Simulation summary

| compound | space group | case | observed | method | remark | result |
|---|---|---|---|---|---|---|
| RhBi2 (010) surface | P2_1/c, monoclinic | 10.2-Å-thick slab | - | DFT-r2SCAN | - | work function Φ 4.3 eV |
| Mg3HgSSe3 | Pm | - | - | DFT-PBEsol | - | incompressibility 50 GPa |
| LaHfNO2 | I2_12_12_1, orthorhombic | neutral lanthanum vacancy, 30-atom supercell | undoped LaHfNO2 (Pnma): band gap 3.35 eV | DFT-HSE06 | doubtful: a hybrid seldom loses a moment, so this one has probably kept a false state from its start | computed largest energy gap near the Fermi level 3.713 eV; computed highest occupied to lowest unoccupied eigenvalue gap 0.000 eV; net μ_spin per cell 0.001 Bohr magnetons; largest atomic spin magnetic moment 0.010 Bohr magnetons |
| Y2HfRh2 (100) surface | P4/mbm, tetragonal | 13.9-Å-thick slab | - | DFT (LDA) | - | average DOS within approximately ±0.2 eV of the Fermi level 1.022 states/eV per atom |